First-principles data

lithium scandium oxide (I4₁/amd) was studied in DFT-r2SCAN, where its shear modulus equals 87 GPa and its Young's modulus equals 214 GPa.
α-germanium monotelluride (R3m) was studied in rev-vdW-DF2, where its formation energy equals -0.10 eV per atom. In the lab, it shows a formation enthalpy of -7.8 kcal/mol (298 K).
As1 N3 Th3 (R3m) was studied in DFT-r2SCAN, where its bulk modulus equals 130 GPa.
Al1 Si1 Te1 (R3̄m) was studied in DFT-HSE06, where its theoretical least direct gap equals 1.93 eV and its theoretical band gap with spin-orbit coupling equals 1.44 eV.
Within DFT-r2SCAN, Ni2 Si2 Y3 (Pbcm) is found to have a formation energy of -0.74 eV per atom.
Within DFT-r2SCAN, Al5 Sb3 Te3 (Pmm2) is found to have a formation energy of -0.39 eV per atom.
Ca1 O2 V1 (I4₁/amd) was studied in r²SCAN+U, where its shear modulus equals 91 GPa and its Young's modulus equals 227 GPa.
The (100) surface of half-Heusler YNiBi (F-43m) (no spin) was studied in r²SCAN+rVV10 (remark: may be polar), where its surface energy equals 1.42 J/m².
Within DFT-r2SCAN, GeSi2S6 (C2/c) is found to have a formation energy of -0.58 eV per atom.
C₂H₇B₇P₂ICl (P2₁/c) was studied in DFT-r2SCAN, where its volume equals 14.4 Å³ per atom. Experimentally, it has a volume of 13.39 Å³/atom (150 K, diffraction).
Within DFT-HSE06, SnP2Se6 (R3) is found to have a theoretical band gap of 1.39 eV.
zinc-blende CdSe (F-43m) was studied in r²SCAN+rVV10, where its volume equals 28.4 Å³ per atom. Experiment gives CdSe (P63mc) a volume of 28.05 Å³/atom (diffraction).
Within DFT-r2SCAN, Al1 Ge1 Nd1 (I4₁md) (remark: 4f moments left out) is found to have a magnetic moment of 0.00 μB per atom. In the lab, Al1 Ge1 Nd1 (I41md) shows a saturation moment per atom of 0.9367 μB (tetragonal LaPtSi type, 1.8 K, high-field magnetisation).
Al1 Ca2 Zn7(112) surface (P4̄m2) was studied in DFT-r2SCAN, where its surface energy equals 0.91 J/m².
Within r²SCAN+rVV10, orthorhombic MgSiN2 (Pna21) is found to have a density of 3.16 g/cm³, an energy above competing phases of -215 meV/atom and a cohesive energy of 5.48 eV/atom. Measurements on it find a density of 3140 kg/m³ (ceramic, 300 K).
Within DFT-r2SCAN, MoSi2-type Ti₂Zn (I4/mmm) is found to have a volume of 16.1 Å³ per atom.
B1 H3 Li1 (P2₁/c) was studied in DFT-HSE06, where its theoretical band gap equals 6.37 eV.
YInTe2 (R-3m) was studied in r²SCAN+rVV10, where its magnetic moment equals 0.00 μB per atom.
Within DFT-r2SCAN, Al1 Ti1 Zr1 (P6₃/mmc) is found to have a shear modulus of 69 GPa and a Young's modulus of 172 GPa.
H5 Na2 Ni1 (P4/mmm) was studied in DFT-r2SCAN, where its formation energy equals -0.25 eV per atom.
Within DFT-HSE06, Cd3 Ga2 Se6 (R3) is found to have a theoretical least direct gap of 1.86 eV.
Co2GaAl (P4/mmm) was studied in DFT-r2SCAN, where its largest atomic moment equals 0.65 μB, its magnetisation equals 0.00 T, its size of the spin polarisation at Fermi level equals 0.00 % and its lead of parallel spins over the best other order equals -35 meV per magnetic atom.
Within DFT-r2SCAN, Al8 Ca1 Fe4 (I4/mmm) is found to have a bulk modulus of 102 GPa.
Within PBEsol+DMFT at 600 K with a fixed double counting, Mn1 Ti1 (Pm3̄m) is found to have a magnetic ions' share of the states at the poorer edge of the gap by DMFT, taken as 0 if there is no gap or a wide band sets it of 0.00 %.
Co1 Ni4 (I4/mmm) was studied in DFT-r2SCAN, where its magnetisation μ0M in r2SCAN equals 1.03 T and its self-consistent bound on the energy product in r2SCAN equals 210 kJ/m³.
henmilite (Ca₂Cu[B(OH)₄]₂(OH)₄) was studied in r²SCAN+rVV10, where its largest atomic moment equals 0.66 μB, its magnetisation equals 0.00 T and its lead of parallel spins over the best other order equals -2 meV per magnetic atom.
CoRh2 (Cm) was studied in DFT-r2SCAN, where its largest atomic moment equals 2.25 μB, its magnetisation equals 0.98 T, its size of the spin polarisation at Fermi level equals 8 % and its lead of parallel spins over the best other order equals 35 meV per magnetic atom.
Within PBEsol+DMFT at 600 K with a fixed double counting, paramagnetic, Fe1 Ga1 Mn1 (P6₃/mmc) (double counting: fixed, bands: pbesol, kelvin: 600) is found to have a paramagnet's gap by DMFT of 0.0 eV, a paramagnet's largest lasting local moment along one axis by DMFT of 3.29 μB and a largest instantaneous local moment along one axis by DMFT of 3.50 μB.
Ba1 H3 Pd1 (P6₃/mmc) was studied in DFT-r2SCAN, where its magnetic moment equals 0.00 μB per atom.
chalcopyrite-type CuPN₂ was studied in derived from r²SCAN and from AFQMC on cohesion (with the RPA's size correction), where its cohesive energy by AFQMC per volume equals 0.4699 eV/Å³.
Bi2 Br1 La1 O4 (P2₁/c) (start: HSE06) was studied in GW (G₀W₀@HSE06), where its theoretical band gap equals 3.91 eV.
The (100) surface of PrPdBi (F-43m) was studied in DFT-r2SCAN, where its surface energy equals 0.93 J/m².